First-principles data

1. RbH₂PO₄ (I4̄2d): vdW-DF2 volume 13.6 Å³/atom [experiment: RbH2PO4 (Fdd2): volume 13.04 Å³/atom (diffraction)]
2. ZrSrO₃ (Pnma): B3LYP volume 14.1 Å³/atom [experiment: volume 13.79 Å³/atom (diffraction)]
3. antifluorite Rb2S (Fm-3m): r2SCAN+D3 volume 38.2 Å³/atom [experiment: volume 37.31 Å³/atom (diffraction)]
4. Aurivillius-phase Nb₂Bi₂SrO₉ (Cmc2₁): MS2 volume 13.8 Å³/atom [experiment: volume 13.53 Å³/atom (diffraction)]
5. Mo₁₀K₃O₃₀ (C2/m): vdW-DF2 volume 15.1 Å³/atom [experiment: volume 14.08 Å³/atom (diffraction)]
6. CoGa2O4 (Imma): PBE0 volume 10.2 Å³/atom
7. LaB4 (P4/mbm): DFT-LDA volume 10.7 Å³/atom [experiment: volume 11.21 Å³/atom (diffraction)]
8. AuRbCl₄ (C2/c): vdW-DF2 volume 30.8 Å³/atom [experiment: volume 29.33 Å³/atom (diffraction)]
9. BaH2 (Pnma): PBE+D3 volume 17.9 Å³/atom [experiment: volume 18.54 Å³/atom (diffraction)]
10. Al₂Fe₃Si₃O₁₂ (Ia3̄d): r2SCAN0 volume 9.4 Å³/atom [experiment: volume 9.57 Å³/atom (293 K, diffraction)]
11. paraelectric CsH₂PO₄: DFT (PBE) volume 15.5 Å³/atom [experiment: volume 14.67 Å³/atom (diffraction)]
12. AlB2-type CrB₂: DFT (r2SCAN) volume 7.8 Å³/atom [experiment: volume 7.82 Å³/atom (diffraction)]